orthorhombic NbWCN [Pmma], (001) in-plane biaxial strain of -4.5% | r2SCAN meta-GGA | longest distance from W to its first shell of neighbours: 2.164 Å | strain normal to the (001) plane: 2.958 %
CaF2-type CoSi$_2$, (001) in-plane biaxial strain of +2% | DFT-LDA | density: 5.085 g/cm³ | mean distance to the nearest neighbour: 2.303 Å | shortest distance from Co to its first shell of neighbours: 2.303 Å | longest distance from Co to its first shell of neighbours: 2.303 Å | strain normal to the (001) plane: -2.152 %; vs expt.: unstrained CoSi2 (cubic, Fm-3m): density 4.9 g/cm³ (298 K)
Ta3N5 [Imm2], -1.5% biaxial strain in the (001) plane | DFT (PBEsol) | mean electron mass: 1.17 m_e
NaCl-type BaS, at a pressure of 1 GPa | r2SCAN meta-GGA | volume: 32.4 Å³/atom; vs expt.: BaS (Fm-3m) at ambient pressure: volume 32.58 Å³/atom (diffraction)
KNaMnF4 [Amm2] | DFT-LDA | net moment: 0.00 μB/atom
rock-salt ZnO [Fm$\bar{3}$m], (001) in-plane biaxial strain of +0.8% | WC | mean electron mass: 0.18 m_e; vs expt.: unstrained ZnO (wurtzite, P63mc): electron mass 0.27 m_e
trigonal GaBNAs [P3m1] | rev-vdW-DF2 | energy of formation: -0.33 eV/atom
hexagonal ZrCo$_3$B$_2$ [P6/mmm], under uniaxial strain of +1% in the [11$\bar{2}$0] direction | r2SCAN meta-GGA | lowest optical phonon at the zone centre (negative if imaginary): 151.7 cm⁻¹